Simulation summary

Al2RuGa3 (space group R-3m) was studied in DFT (LDA), where its E_f equals -0.06 eV/atom.

Within SCAN+rVV10, BaMgAl2Si (space group Imm2) (remark: doubtful: it includes the strain energy of another functional's geometry) is found to have an E_f of -0.30 eV/atom.

Within DFT-PBEsol, BeCd3Se4 (space group I-42m) (remark: doubtful) is found to have a mean high-frequency relative permittivity of 7.405 and a direction-averaged n(0) of 2.721.

BaCa2Y (space group P4/mmm) was studied in DFT-r2SCAN, where its lattice parameter along the a axis equals 4.238 Å, its c equals 9.838 Å, its calculated density equals 2.879 g/cm^3 and its ⟨d_NN⟩ equals 3.763 Å.

Within r²SCAN-L, Bi2Se3 (space group P-3m1) is found to have a calculated smallest direct gap of 0.725 eV. As measured, Bi2Se3 (tetradymite, R-3m) has a band gap of 0.27 eV (298 K).

Within DFT-HSE06, YPt3P (space group P4mm) (remark: without LO-TO splitting) is found to have a highest-frequency Γ mode without LO–TO splitting of 457 1/cm.

MoAs (space group P6_3/mmc) was studied in DFT (LDA), where its N(E) within ~0.2 eV of E_F equals 0.480 states/eV per atom.

Within HSE06+D3(BJ), CuSiS3 (space group Pmma) is found to have an E_f of -0.48 eV/atom.

Within DFT-r2SCAN, K2Tl3InCl6 (space group C2) is found to have an E_f of -1.48 eV/atom.

ordered CdS0.8Te0.2 (space group I-4) was studied in PET-OMat-S+D3(BJ) (machine-learned potential), where its E_f equals -0.61 eV/atom.

Within PBE0, calcium ferrite-type SrIn2O4 (+1.6% equibiaxial strain in (001)) is found to have a calculated smallest direct gap of 4.098 eV. When unstrained SrIn2O4 (tunnel structure, Pnma) is measured, the band gap is 3.6 eV.

Within AM05, SrPb2Te3 (space group P-3m1) is found to have an electron effective mass m* of 0.18 m₀.

Within DFT-PBEsol, CaPtGeSi2 (space group I4mm) is found to have a ρλ figure of merit for basal-plane transport of 17.54 10⁻¹⁶ Ω m², a ρλ along the c-axis of 21.15 10⁻¹⁶ Ω m², a ν_H of 0.328, a longitudinal sound speed in the polycrystalline material of 4.879 km s⁻¹, a polycrystalline transverse sound velocity of 2.468 km s⁻¹ and a Debye temperature from elastic constants of 313.6 K.

Within DFT-PBEsol, dreyerite (BiVO4) (uniaxial [100] strain of +1.6%) (remark: without LO-TO splitting) is found to have a highest-frequency Γ mode without LO–TO splitting of 856 1/cm. In experiments on unstrained BiVO4 (I41/amd), the highest zone-centre phonon is 858 cm⁻¹ (Raman).

Within DFT-r2SCAN, NaLiSnO3 (space group C2) is found to have an E_f of -1.86 eV/atom.

BaYF5 (space group P4/mmm) (-2.25% equibiaxial strain in (001)) was studied in DFT-PBEsol, where its lowest Γ-point phonon frequency excluding acoustic modes (imaginary reported as negative) equals 89.88 1/cm, its mean high-frequency relative permittivity equals 2.751, its direction-averaged n(0) equals 1.659 and its signed birefringence (n_ε − n_ω) equals -0.021.

Within DFT-PBEsol, CaAl2B2O7 (space group R32) is found to have an elastic constant C33 of 167.5 GPa, an elastic constant C44 of 15.48 GPa, a ν_H of 0.349, a longitudinal sound speed in the polycrystalline material of 7.853 km s⁻¹, a polycrystalline transverse sound velocity of 3.785 km s⁻¹ and a Debye temperature from elastic constants of 537.4 K.

Within HSE03, Cd2SnSSe2 (space group P3m1) (on the lattice of Cd2ZnSSe2) is found to have a calculated band gap E_g of 0.89 eV.

KIrS2 (space group R3m) (+3% uniaxial strain along [0001], other dimensions held) was studied in GW (G₀W₀@HSE06), where its calculated band gap E_g equals 2.45 eV.

ordered AuIn0.5Al0.5SSe (space group C2) was studied in DFT-PBEsol, where its bulk modulus K equals 40 GPa.

Ga2Al3N3P2 (space group R3m) (7.5 GPa) was studied in DFT-r2SCAN, where its N(E) within ~0.2 eV of E_F equals 0.071 states/eV per atom.

Within optB86b-vdW, ScIrCoIn (space group F-43m) (remark: without LO-TO splitting) is found to have a highest-frequency Γ mode without LO–TO splitting of 250 1/cm.

NaAgCaPbCl6 (space group R3) was studied in r²SCAN+rVV10, where its electron effective mass m* equals 1.25 m₀.

HgBiOTe (space group Cmme) (at 1.5 GPa) was studied in DFT-PBEsol, where its lowest Γ-point phonon frequency excluding acoustic modes (imaginary reported as negative) equals -32.18 1/cm.